First-principles data

Fe(C₃H₆O)₂(SCN)₂ (P1̄)
functional: r²SCAN+rVV10
volume: 11.0 Å³ per atom
experiment: volume = 11.61 Å³/atom (100 K, diffraction)

MnNb2O6 (C2/m)
functional: r²SCAN+U
volume: 12.7 Å³ per atom
experiment: MnNb2O6 (Pbcn): volume = 11.73 Å³/atom (diffraction)

CaFePN (P4/nmm)
functional: DFT-r2SCAN
volume: 13.4 Å³ per atom

Na₂H₄Te₂O₇ (P1̄)
functional: DFT-r2SCAN
volume: 13.0 Å³ per atom

Ag₃ThBr₈ (R3̄m)
functional: r²SCAN+rVV10
volume: 29.6 Å³ per atom

Ag2As2O7 (C2/m)
functional: DFT-r2SCAN
volume: 14.0 Å³ per atom

Cu15Al4Sn (P4/mmm)
functional: DFT-r2SCAN
volume: 12.5 Å³ per atom

Ca₂PbSnS₄ (P2/m)
functional: DFT-r2SCAN
volume: 24.6 Å³ per atom

CsLiSeO₄ (P31c)
functional: DFT-r2SCAN
volume: 17.9 Å³ per atom

InAsO4 (Cmcm)
functional: DFT-r2SCAN
volume: 13.1 Å³ per atom

KPaO₂Se (P4mm)
functional: DFT-r2SCAN
volume: 21.3 Å³ per atom

CaAuBr₄ (P2₁/c)
functional: r²SCAN+rVV10
volume: 29.8 Å³ per atom

YScRh₄Ga₂ (P4/mmm)
functional: DFT-r2SCAN
volume: 15.6 Å³ per atom

MgZrGa (I4/mmm)
functional: DFT-r2SCAN
volume: 19.5 Å³ per atom

Ag5SeF4 (I4/m)
functional: DFT-r2SCAN
volume: 15.8 Å³ per atom

MnNi₂Zn (Fm3̄m)
functional: DFT-r2SCAN
volume: 11.9 Å³ per atom

LiAg₂AsBr₆ (R3)
functional: r²SCAN+rVV10
volume: 26.4 Å³ per atom

NaCeRhH6 (F-43m)
functional: DFT-r2SCAN
volume: 10.7 Å³ per atom

SrIn2F6 (C2/c)
functional: DFT-r2SCAN
volume: 20.3 Å³ per atom

Co4Pd3 (I4/mmm)
functional: DFT-r2SCAN
volume: 12.7 Å³ per atom

L11 PdPt (R3̄m)
functional: DFT-r2SCAN
volume: 15.1 Å³ per atom

SrPdGaSn (R3m)
functional: DFT-r2SCAN
volume: 24.8 Å³ per atom

LaYPS (R3m)
functional: DFT-r2SCAN
volume: 24.3 Å³ per atom

NpOs₂Si₂ (I4/mmm)
functional: DFT-r2SCAN
volume: 16.9 Å³ per atom

NbRhIn (P6₃/mmc)
functional: DFT-r2SCAN
volume: 17.0 Å³ per atom

AuI₇ (P1̄)
functional: r²SCAN+rVV10
volume: 40.5 Å³ per atom

Ag₃AuIn₃O₈ (P1̄)
functional: DFT-r2SCAN
volume: 15.6 Å³ per atom

ReCl₆ (R3̄)
functional: r²SCAN+rVV10
volume: 23.7 Å³ per atom

Y₄PtIn₃ (P4/mmm)
functional: DFT-r2SCAN
volume: 25.2 Å³ per atom

La₂MgN₂ (I4/mmm)
functional: DFT-r2SCAN
volume: 19.5 Å³ per atom

GaNbS₂ (P6̄m2)
functional: DFT-r2SCAN
volume: 19.7 Å³ per atom

Ho₄Ir₇Ge₆ (Im3̄m)
functional: DFT-r2SCAN
volume: 17.0 Å³ per atom